Cs2GeCl5Br (space group I4mm), -1.5% uniaxial strain along [001] by HSE06 → theoretical Eg 3.25 eV
C18H16Cl2N4O2Te2 (space group No. 2) by r2SCAN+D3(BJ) → theoretical Eg 1.55 eV
CaCd2P2 (space group No. 164), +1% (0001) biaxial strain by TPSS → theoretical Eg 0.97 eV; vs experiment: unstrained CaCd2P2 (P-3m1): band gap 1.58 eV (powder, photoluminescence)
Pt4Au2Ag3 (space group No. 12) by HSE06 → theoretical Eg 0.00 eV
Bi2SiN2O2 (space group No. 164), at the lattice parameters of Bi2CN2O2 by PBEsol → theoretical Eg 0.31 eV
Tl2PbZn2S4 (space group No. 12) by PBEsol → theoretical Eg 1.01 eV
Sn2BiScSe2S3 (space group No. 8), +2.4% (001) biaxial strain by WC → theoretical Eg 0.58 eV
BaCaSr2Zn2Bi4 (space group No. 8) by B3PW91 → theoretical Eg 0.53 eV
Ge5Si4C (space group No. 44), +1% (001) biaxial strain by GFN1-xTB (tight binding) → theoretical Eg 0.00 eV
Sr2Zn3Al5 (space group No. 115), -1.5% (110) biaxial strain by HSE06 → theoretical Eg 0.00 eV
SrRhO6I (space group No. 149) by r2SCAN (remark: doubtful: two programs disagree under PBEsol) → theoretical Eg 2.08 eV
K4CdAs2 (space group No. 166) by HISS → theoretical Eg 1.40 eV
Ti (space group No. 229) by LAK → theoretical Eg 0.00 eV; vs experiment: band gap 0 eV (β (bcc), metallic, no gap)
MnCoP (space group No. 189), at the lattice parameters of MnRhP by r2SCAN → theoretical Eg 0.00 eV
Mn3ZnC2 (space group P63/mmc), no spin by r2SCAN → theoretical Eg 0.00 eV
MgAg2SnS4 (space group No. 111) by GW (G0W0 from r2SCAN) → theoretical Eg 1.78 eV